Calculated properties

When Ge9Si (space group R3m) (-1.5% biaxial strain parallel to (0001)) is calculated with r²SCAN, the V/N is 22.0 Å3/atom. When AlGaO3 (space group R32) (+3.6% axial strain along [0001] at fixed cross-section) is calculated with GGA-PBE, the E_strained − E_unstrained is 13.39 meV per atom and the σ (uniaxial, tension positive) is 12.88 GPa. We ran LDA on LaMnZn2 (space group P4/mmm) (-3% uniaxial strain along [100]) and found that its mean density of states in a window of roughly ±0.2 eV centred on EF is 0.807 states/eV per atom, its spin polarisation near the Fermi level is -10.48 % and its maximum local spin moment is 3.067 μ_B. When t-HfO2 is calculated with AM05, the V/N is 10.9 Å3/atom. As measured, HfO2 (P21/c) has a volume of 11.53 Å³/atom (diffraction).